Simulation summary

Within PBEsol, GaCu2PdSc4 (R-3m, No. 166) is found to have a volume per atom of 17.2 Å3/atom.
Within PBEsol, CoLaO3 (Imma, No. 74) (remark: doubtful) is found to have a volume per atom of 10.9 Å3/atom. Measurements on CoLaO3 (Pm-3m) find a volume of 11.15 Å³/atom (diffraction).